DFT results

[r2SCAN meta-GGA] Ni1 P4 [No. 14]: atomic volume = 15.1 Å³/atom
[r2SCAN+rVV10] antifluorite sodium telluride: atomic volume = 31.5 Å³/atom [observed: volume 32.42 Å³/atom (diffraction)]
[r2SCAN+rVV10] In1 Ni2 Ti2 [No. 127]: atomic volume = 14.6 Å³/atom
[r2SCAN meta-GGA] La1 Pb1 Pd1 [No. 189]: atomic volume = 25.0 Å³/atom